Simulation summary

Compound & Symmetry & Case & lab value & Theory & Remark & Result \\
\hline
ScZn2SbS6 & R3 & - & - & DFT (r2SCAN) & doubtful & mean electronic dielectric constant ε∞ 10.44; direction-averaged n(0) 3.231 \\
Ta2ZrSi6 & C222 & - & - & DFT (PBEsol) & - & theoretical band gap Eg 0.0 eV \\
lanthanum sulfide & P-3m1 & - & La2S3 (Pnma): volume 25.78 Å³/atom (diffraction) & DFT (PBEsol) & - & mean atomic volume 26 Å3/atom \\
Sr2PtAuZn2Si4 & C222 & - & - & DFT (r2SCAN) & - & ρ 7.164 g/cm^3; mean distance to the closest neighbouring atom 2.624 Å; unit-cell edge length a 6.022 Å; unit-cell edge length b 10.35 Å; c-axis lattice parameter 6.025 Å; mean Au–neighbor distance (4 nearest neighbors) 2.600 Å \\
PdNiSn4 & R-3m & - & - & PET-OMat-S (machine-learned potential) & without LO-TO splitting & highest optical phonon frequency at Γ 144 cm-1 \\
Ca4AsSbO & I4mm & (100) plane strained biaxially by +1.6% & - & MACE-MPA-0 (machine-learned potential) & - & mean atomic volume 26 Å3/atom \\
ordered Ga0.75Al0.25Sb & Amm2 & under uniaxial strain of +1.2% in the [001] direction & - & DFT (r2SCAN) & - & E_strain 0.834 meV/atom; uniaxial stress σ (positive in tension) 0.774 GPa \\
NaBrF2 & P63/mmc & - & - & DFT (LDA) & doubtful: the cell is unstable against strain in DFT & elastic tensor component C11 50.22 GPa; elastic tensor component C12 19.67 GPa; elastic tensor component C13 29.21 GPa; elastic tensor component C33 87.59 GPa; elastic tensor component C44 -12.43 GPa \\